crystal; symmetry; case; functional; remark; highest-frequency Γ mode without LO–TO splitting [cm-1]; observed
Ga4AlP5; I-4; -; PET-OMat-S (machine-learned potential); without LO-TO splitting; 420; -
2H-molybdenum ditelluride; -; +1.2% axial strain in the [11̄00] direction; r2SCAN+rVV10; without LO-TO splitting; 292; unstrained MoTe2 (P63/mmc): highest zone-centre phonon 290 cm⁻¹ (micro-Raman)
Mg2InGa3O8; R-3m; -; MACE-MPA-0 (machine-learned potential); without LO-TO splitting; 632; -
In₄PAs₂Sb; Pm, #6; -; DFT-PBE; without LO-TO splitting; 280; -
ordered Mg₀.₅Cd₀.₅S; R3m, #160; -; WC; without LO-TO splitting; 333; -
Li₁₆Sb₂N₈O; R3̄, #148; -; SevenNet-l3i5 (machine-learned potential); without LO-TO splitting; 700; -
ordered LiCl₀.₇₅Br₀.₂₅; Cmmm, #65; -2% axial strain in the [100] direction; DFT-PBE; without LO-TO splitting; 400; -
Pb₂CGe; R3m, #160; -; PET-MAD-S 1.6 (machine-learned potential); without LO-TO splitting; 450; -
Sn₂Au₂CuAg; Cmcm, #63; -; PET-OMat-S (machine-learned potential); without LO-TO splitting; 172; -
PZT 50/50; P4mm, #99; -; DFT-PBEsol; without LO-TO splitting; 783; -
ordered GaP₀.₇₅As₀.₂₅; P4̄m2, #115; (001)-plane biaxial strain: -2.4%, cell clamped out of plane; SevenNet-l3i5 (machine-learned potential); without LO-TO splitting; 347; -
AuRbTe₂; P6₃/mmc, #194; using the RbYTe₂ cell parameters; MACE-MPA-0 (machine-learned potential); without LO-TO splitting; 116; -